Calculated properties

orthorhombic AlAg2 in Cmcm, no. 63 by DFT (PBEsol) => lattice constant a 8.673 Å, b-axis lattice constant 4.850 Å, lattice constant c 4.583 Å, theoretical density 8.363 g/cm^3, ⟨dNN⟩ 2.754 Å, average distance between Ag and its 12 nearest neighbours 2.841 Å [expt.: AlAg2 (Mg type (hP2), P63/mmc): density = 8.12 g/cm³]
Al2In2N2PAs in Pmm2, +1% biaxial strain in the (100) plane by DFT (r2SCAN) => lattice constant a 3.795 Å, b-axis lattice constant 7.168 Å, lattice constant c 5.285 Å, theoretical density 4.822 g/cm^3, ⟨dNN⟩ 2.153 Å, shortest bond length from Al to its first coordination sphere 1.995 Å
GeSb2Se4 in R-3m by r2SCAN+rVV10 => lattice constant a 4.008 Å, lattice constant c 38.77 Å, theoretical density 5.837 g/cm^3, ⟨dNN⟩ 2.793 Å, shortest bond length from Se to its first coordination sphere 2.783 Å, longest Se–X distance (X = first-shell neighbor) 2.996 Å
Cd3Hg2Zn3S8 in P3m1, at 1.5 GPa by hybrid DFT (HSE06) => lattice constant a 4.003 Å, lattice constant c 26.47 Å, theoretical density 5.385 g/cm^3, ⟨dNN⟩ 2.428 Å, shortest bond length from Zn to its first coordination sphere 2.326 Å, longest Zn–X distance (X = first-shell neighbor) 2.414 Å
Mg8SeSTe6 in Pm, +1% uniaxial strain along [010] by hybrid DFT (HSE06) => lattice constant a 7.215 Å, b-axis lattice constant 9.016 Å, lattice constant c 7.689 Å, theoretical density 3.556 g/cm^3, ⟨dNN⟩ 2.630 Å, shortest bond length from Se to its first coordination sphere 2.585 Å
hexagonal HgCaO2 in P6_3/mmc, no. 194 by DFT (r2SCAN) => lattice constant a 3.585 Å, lattice constant c 12.54 Å, theoretical density 6.484 g/cm^3, ⟨dNN⟩ 2.081 Å
Ta3MoN2 in P3m1 by DFT (PBEsol) => lattice constant a 3.072 Å, lattice constant c 9.488 Å, theoretical density 14.28 g/cm^3, ⟨dNN⟩ 2.138 Å
rhombohedral Ga2Hf5C3 in R-3m, no. 166, at 4 GPa by DFT (r2SCAN) => lattice constant a 3.263 Å, lattice constant c 49.22 Å, theoretical density 11.72 g/cm^3, ⟨dNN⟩ 2.377 Å, shortest bond length from C to its first coordination sphere 2.218 Å, longest C–X distance (X = first-shell neighbor) 2.335 Å
1T-TiTe2 in P-3m1, no. 164, +1% uniaxial strain along [1-100] by r2SCAN+D3(BJ) => lattice constant a 3.807 Å, lattice constant c 6.520 Å, theoretical density 6.188 g/cm^3, ⟨dNN⟩ 2.761 Å, shortest bond length from Te to its first coordination sphere 2.761 Å, longest Te–X distance (X = first-shell neighbor) 2.769 Å [expt.: unstrained TiTe2 (P-3m1): a = 3.777, c = 6.498 Å (diffraction structure refinement), density = 6.28 g/cm³]
rhombohedral Sn2ZrSe6 in R-3, no. 148 by r2SCAN+D3(BJ) => lattice constant a 6.631 Å, lattice constant c 18.77 Å, theoretical density 5.592 g/cm^3, ⟨dNN⟩ 2.710 Å
trigonal NiSrSeO6 in P312, no. 149, at 6 GPa by DFT (r2SCAN) => lattice constant a 4.789 Å, lattice constant c 5.304 Å, theoretical density 5.064 g/cm^3, ⟨dNN⟩ 1.864 Å, shortest bond length from Ni to its first coordination sphere 1.843 Å, longest Ni–X distance (X = first-shell neighbor) 1.843 Å
tetragonal AlPt5 in P4/mmm, no. 123 by DFT (r2SCAN) => lattice constant a 2.795 Å, lattice constant c 11.47 Å, theoretical density 18.58 g/cm^3, ⟨dNN⟩ 2.690 Å
Rb4I3BrF4 in Amm2 by DFT (r2SCAN) => lattice constant a 5.846 Å, b-axis lattice constant 5.849 Å, lattice constant c 20.77 Å, theoretical density 4.108 g/cm^3, ⟨dNN⟩ 2.635 Å, shortest bond length from F to its first coordination sphere 2.474 Å
hexagonal AgHfSi in P-6m2, no. 187 by DFT (r2SCAN) => lattice constant a 4.329 Å, lattice constant c 3.148 Å, theoretical density 10.22 g/cm^3, ⟨dNN⟩ 2.651 Å
orthorhombic W3S8O in Cmmm, no. 65, at 6 GPa by DFT (r2SCAN) => lattice constant a 8.882 Å, b-axis lattice constant 15.34 Å, lattice constant c 4.344 Å, theoretical density 4.625 g/cm^3, ⟨dNN⟩ 2.232 Å, shortest bond length from O to its first coordination sphere 2.172 Å
Ga5Al2P4As3 in R3m by DFT (r2SCAN) => lattice constant a 3.924 Å, lattice constant c 67.29 Å, theoretical density 4.171 g/cm^3, ⟨dNN⟩ 2.385 Å
trigonal In3Rh2 in P-3m1, no. 164, -2.4% uniaxial strain along [0001] by DFT (r2SCAN) => lattice constant a 4.519 Å, lattice constant c 5.362 Å, theoretical density 9.636 g/cm^3, ⟨dNN⟩ 2.682 Å, shortest bond length from In to its first coordination sphere 2.670 Å, longest In–X distance (X = first-shell neighbor) 3.220 Å
Y3PtZn3Si2 in P-62m by DFT (r2SCAN) => lattice constant a 6.890 Å, lattice constant c 4.210 Å, theoretical density 6.851 g/cm^3, ⟨dNN⟩ 2.736 Å
tetragonal Al5Cu in P4/mmm, no. 123 by DFT (r2SCAN) => lattice constant a 2.820 Å, lattice constant c 11.33 Å, theoretical density 3.657 g/cm^3, ⟨dNN⟩ 2.697 Å
monoclinic NbCa2N3 in C2/c, no. 15 by hybrid DFT (HSE06) => lattice constant a 10.33 Å, b-axis lattice constant 6.718 Å, lattice constant c 5.929 Å, theoretical density 3.895 g/cm^3, ⟨dNN⟩ 2.091 Å, conventional unit cell angle β 116.9 degrees
tetragonal Ru3Nb2La in P4/mmm, no. 123 by DFT (r2SCAN) => lattice constant a 3.167 Å, lattice constant c 10.76 Å, theoretical density 9.659 g/cm^3, ⟨dNN⟩ 2.737 Å, shortest bond length from Ru to its first coordination sphere 2.616 Å, longest Ru–X distance (X = first-shell neighbor) 3.167 Å
K2Ga2GeO6 in C2/m, at 9 GPa by hybrid DFT (HSE06) => lattice constant a 5.020 Å, b-axis lattice constant 8.670 Å, lattice constant c 6.223 Å, theoretical density 4.936 g/cm^3, ⟨dNN⟩ 2.034 Å, mean bond length between the K site and its 2 nearest neighbours 2.573 Å
tetragonal Pt5YAs in P4/mmm, no. 123 by DFT (r2SCAN) => lattice constant a 4.077 Å, lattice constant c 7.168 Å, theoretical density 15.88 g/cm^3, ⟨dNN⟩ 2.635 Å
tetragonal HgBaAsH in P4/nmm, no. 129 by DFT (PBEsol) => lattice constant a 4.529 Å, lattice constant c 8.428 Å, theoretical density 7.949 g/cm^3, ⟨dNN⟩ 2.714 Å
hexagonal Ni5Co in P-6m2, no. 187 by DFT (r2SCAN) => lattice constant a 2.452 Å, lattice constant c 12.16 Å, theoretical density 9.244 g/cm^3, ⟨dNN⟩ 2.452 Å
In4AsSb3 in P3m1 by DFT (r2SCAN) => lattice constant a 4.548 Å, lattice constant c 14.97 Å, theoretical density 5.570 g/cm^3, ⟨dNN⟩ 2.764 Å
orthorhombic SnHgAg2S2Se2 in Fmm2, no. 42, +2.4% biaxial strain in the (001) plane by DFT (r2SCAN) => lattice constant a 8.425 Å, b-axis lattice constant 8.660 Å, lattice constant c 11.71 Å, theoretical density 5.888 g/cm^3, ⟨dNN⟩ 2.521 Å, shortest bond length from Hg to its first coordination sphere 2.652 Å
trigonal Al2GaBP4 in P3m1, no. 156, +0.5% biaxial strain in the (0001) plane by DFT (PBEsol) => lattice constant a 3.698 Å, lattice constant c 12.31 Å, theoretical density 2.942 g/cm^3, ⟨dNN⟩ 2.217 Å, shortest bond length from P to its first coordination sphere 1.981 Å, longest P–X distance (X = first-shell neighbor) 2.381 Å
hexagonal Ti2CSi in P6_3/mmc, no. 194, +1.5% biaxial strain in the (0001) plane by DFT (r2SCAN) => lattice constant a 3.093 Å, lattice constant c 12.68 Å, theoretical density 4.295 g/cm^3, ⟨dNN⟩ 2.270 Å, shortest bond length from Si to its first coordination sphere 2.686 Å, longest Si–X distance (X = first-shell neighbor) 2.686 Å [expt.: unstrained Ti2CSi (P63/mmc): a = 3.047, c = 12.804 Å (powder XRD)]
triclinic Pb3ZrSr4O12 in P-1, no. 2, -1.6% biaxial strain in the (010) plane by DFT (r2SCAN) => lattice constant a 5.757 Å, b-axis lattice constant 6.039 Å, lattice constant c 8.184 Å, theoretical density 7.326 g/cm^3, ⟨dNN⟩ 2.193 Å, shortest bond length from Sr to its first coordination sphere 2.459 Å
rhombohedral Mg4SeTe3 in R3m, no. 160, -0.8% biaxial strain in the (0001) plane by DFT (r2SCAN) => lattice constant a 4.442 Å, lattice constant c 44.24 Å, theoretical density 3.684 g/cm^3, ⟨dNN⟩ 2.702 Å, shortest bond length from Te to its first coordination sphere 2.761 Å, longest Te–X distance (X = first-shell neighbor) 2.793 Å
tetragonal ScLuAs2O8 in I-4m2, no. 119 by DFT (r2SCAN) => lattice constant a 6.853 Å, lattice constant c 6.169 Å, theoretical density 5.706 g/cm^3, ⟨dNN⟩ 1.772 Å, shortest bond length from As to its first coordination sphere 1.682 Å, longest As–X distance (X = first-shell neighbor) 1.689 Å